compound	symmetry	case	functional	remark	result	lab value
TiCo4Pt	F-43m	-	vdW-DF-C09	doubtful: it includes the strain energy of another functional's geometry	ΔEf -0.29 eV per atom	-
MnFe2Si3	Cmmm	-	r²SCAN+rVV10	-	ΔEf -0.20 eV per atom	-
Ca2AgAuAs2	P-6m2	-	HSE	doubtful: it includes the strain energy of another functional's geometry	ΔEf -0.89 eV per atom	-
LiMgAl4	F-43m	-	HSE12s	-	calculated E_gap 0.00 eV	-
ordered Na0.25Li0.75O	P-1	ordered P-1 structure with 56% unlike-atom pairs	r²SCAN	doubtful: the cells may differ in a second way, such as a distortion that only some of them made, so their differences needn't come from the stated change	cell volume per atom 9.7 A^3/atom	-
Sn2Si4C3Ge3	Pmm2	(010) in-plane biaxial strain of +2%	LDA	-	density of electronic states g(E) within roughly 0.4 eV on either side of the Fermi level 0.045 states/eV per atom	-
HfPt2Se6	C2/m	-	mTASK	-	reciprocal of the direction-averaged inverse hole effective mass 0.729 m₀	-
wurtzite ZnSe	P63mc	-3% uniaxial strain along [11-20]	r²SCANh	-	calculated direct band gap 2.341 eV	unstrained ZnSe (wurtzite, P63mc): band gap = 2.8 eV
TiSiO4 (titanium orthosilicate)	I4_1/a	[110] axis strained uniaxially by +3%	MACE-MPA-0 (machine-learned potential)	-	strain energy Es 6.569 meV per atom; uniaxial stress (tension positive) 7.701 GPa	-
Hf2Pt3	Cmcm	-	r²SCAN	-	cell volume per atom 17.5 A^3/atom	-
NaNCO	R3m	(0001) in-plane biaxial strain of +1.2%	GGA-PBEsol	-	cell volume per atom 14.4 A^3/atom	unstrained NaNCO (R3m): volume = 13.93 Å³/atom (diffraction)
Hf2TiCrN4	Pmm2	(100) in-plane biaxial strain of +0.8%	LDA	-	magnetization M 0.24 μB/atom	-
Y3Lu3Al2N	Fmm2	-	GGA-PBEsol	-	density of electronic states g(E) within roughly 0.2 eV on either side of the Fermi level 0.726 states/eV per atom; Voigt–Reuss–Hill shear modulus 48.40 GPa; VRH-averaged elastic modulus E 118.1 GPa; Poisson's ratio νH in the Hill approximation 0.220; longitudinal wave speed cL in a polycrystal 4.388 km s⁻¹; polycrystalline shear wave velocity 2.630 km s⁻¹	-
LaGa2	P6/mmm	[1-100] axis strained uniaxially by +2%	HSE	-	minimum optical phonon frequency ω_min at the Γ point (imaginary modes negative) 60.83 cm^-1	-
PtNi2Si	I-4m2	-	MACE-MPA-0 (machine-learned potential)	-	bulk modulus 230 GPa	-
NiTiO3 (nickel(II) titanate)	R32	-	GGA-PBEsol	not the ground state	conduction-band effective mass 2.04 m₀	-
Hf3InO	Cmcm	-	GGA-PBEsol	-	density of electronic states g(E) within roughly 0.2 eV on either side of the Fermi level 0.465 states/eV per atom	-
SiGe	P-3m1	-	PET-OMAD-S (machine-learned potential)	-	cell volume per atom 21.2 A^3/atom	-
NaAgSe	Cmme	-	GGA-PBEsol	-	Voigt–Reuss–Hill shear modulus 4.60 GPa; VRH-averaged elastic modulus E 12.96 GPa; Poisson's ratio νH in the Hill approximation 0.409; longitudinal wave speed cL in a polycrystal 2.619 km s⁻¹; polycrystalline shear wave velocity 1.029 km s⁻¹	-
In2Ga3P4As	Cm	-	GGA-PBEsol	-	conduction-band effective mass 0.07 m₀	-
TiNi	R-3m	-	HSE	doubtful: it includes the strain energy of another functional's geometry	ΔEf -0.07 eV per atom	TiNi (Pm-3m): formation enthalpy = -62.19 kJ/mol (solution calorimetry in liquid Al)
titanite-type CaSi2O5	-	-	v2-sregTM	-	conduction-band effective mass 0.46 m₀	-
C5H6N2Se4	P-1	at 6 GPa	LDA	-	density of electronic states g(E) within roughly 0.4 eV on either side of the Fermi level 0.081 states/eV per atom	-
Au3Si	Pm-3m	-	LDA	-	calculated E_gap 0.00 eV	-
Ag2AuCu5	Immm	-	r²SCAN	-	crystallographic density Dx 11.03 g cm⁻³; mean NN distance 2.636 Å; unit-cell parameter a 7.444 Å; b-axis lattice constant 7.629 Å; c 7.747 Å	-
Bi2S3O10	C2/c	-	MACE-MPA-0 (machine-learned potential)	-	bulk modulus 33 GPa	-
HfPbSi2O8	P3	-	LDA	-	calculated direct band gap 1.790 eV	-
In3B3N4Sb2	Amm2	-	r²SCAN+D3(BJ)	-	density of electronic states g(E) within roughly 0.4 eV on either side of the Fermi level 0.147 states/eV per atom	-
TaVCo	P4/nbm	-	HSE	-	calculated E_gap 0.00 eV	-
Ag3Al5	Cm	(001) in-plane biaxial strain of -2%	optPBE-vdW	-	density of electronic states g(E) within roughly 0.2 eV on either side of the Fermi level 0.259 states/eV per atom	-
InV4NiSe8	F-43m	-	PET-OMat-S (machine-learned potential)	-	ΔEf -0.61 eV per atom	-
monoclinic Nb6C5	C2/m	-	GGA-PBEsol	-	bulk modulus 258 GPa	-